First-principles data

L12 FePd₃ (Pm3̄m, No. 221), under 2.5 GPa pressure by r2SCAN+rVV10 -> average volume per atom 14.1 Å³/atom
chalcopyrite CuGaS₂ by HSE06 -> average volume per atom 19.0 Å³/atom; vs experiment: volume 18.72 Å³/atom (diffraction)